DFT results

rutile tantalum dioxide by DFT (r2SCAN) => calculated bandgap energy 0.0 eV; vs lab value: TaO2 (P42/mnm): band gap = 0.3 eV (film, spectroscopic ellipsometry)
KZnAs (P6₃/mmc, no. 194) by r2SCAN+rVV10 => elongation of the Wulff shape 1, flatness of the equilibrium crystal habit 1.09, area fraction of the dominant facet family in the Wulff shape 61 %, average surface energy γ_avg of the Wulff particle 0.62 J/m², formation energy of a 5-nanometer particle -0.465 eV/atom, particle sphericity from the Wulff construction 0.94
GaAlN₂ (Pna2₁, no. 33) by r2SCANh => calculated bandgap energy 4.4 eV
Au2TiAl (Fm-3m), (110) surface by DFT-PBEsol => electron work function 4.6 eV
cubic Laves phase LaAl2 (Fd-3m), (210) surface by r2SCAN+rVV10 => electron work function 3.3 eV
Al₂MoO₆ (P4₂/mnm, no. 136) by r2SCAN+U => shear modulus of elasticity 137 GPa, E-modulus 344 GPa
La₄Mg (I4/mmm, no. 139), (110) facet by r2SCAN+rVV10 => surface energy 0.9 J/m²
In₂AsSe (P4/mmm, no. 123), (100) facet by r2SCAN+rVV10 => electron work function 4.2 eV